First-principles data

C19H11BrN2O3 in P-1 by r2SCAN+rVV10 → volume 11.1 Å³/atom
SnV3N in Cmcm, #63 by r²SCAN → volume 13.8 Å³/atom
Ca2Cu2Ga in Immm by r²SCAN → volume 20.5 Å³/atom
K2TlAgBr5 in Cmc21 by r2SCAN+rVV10 → volume 31.1 Å³/atom
Co2Gd2Br in P-6m2, #187 by r²SCAN → volume 22.4 Å³/atom
C4H16Cl4N2O2Pd in P21/c, #14 by r2SCAN+rVV10 → volume 10.2 Å³/atom; vs experiment: volume = 10.59 Å³/atom (173 K, diffraction)
BiCe2Cs3Se6 in C2/m, #12 by r2SCAN+rVV10 → volume 34.5 Å³/atom
TlHSeO4 in P21/m, #11 by r²SCAN → volume 15.4 Å³/atom
V3Cs6Br14 in P3, #143 by r2SCAN+U+rVV10 → volume 39.4 Å³/atom
PbKRbO3 in C2/c, #15 by r²SCAN → volume 19.7 Å³/atom
PtNa6F12 in P-1, #2 by r²SCAN → volume 13.5 Å³/atom
C16H11MnN4O3 in P-1, #2 by r2SCAN+rVV10 → volume 9.9 Å³/atom
Ra2NBr in R-3m, #166 by r2SCAN+rVV10 → volume 31.5 Å³/atom
Na2H2S in I4/mmm, #139 by r²SCAN → volume 14.6 Å³/atom
Cu2Pt in I41/amd, #141 by r²SCAN → volume 12.8 Å³/atom
Ba2GeSi3O10 in P21 by r²SCAN → volume 15.4 Å³/atom
Ti2BaP2O in P4/mmm, #123 by r²SCAN → volume 19.1 Å³/atom
Sn4PtPdBa2 in Amm2, #38 by r²SCAN → volume 27.7 Å³/atom
ThRb2Br5Cl in I4mm, #107 by r2SCAN+rVV10 → volume 35.9 Å³/atom
rock-salt AmSe by r2SCAN+rVV10 → volume 27.0 Å³/atom
PaGaF6 in Fm-3m, #225 by r²SCAN → volume 25.8 Å³/atom
Ir2Ni5Co in Pbam, #55 by r²SCAN → volume 11.7 Å³/atom
InMoRh2 in P4/mmm, #123 by r²SCAN → volume 15.5 Å³/atom
Pu3CaRb4O12 in Im-3m, #229 by r²SCAN → volume 15.9 Å³/atom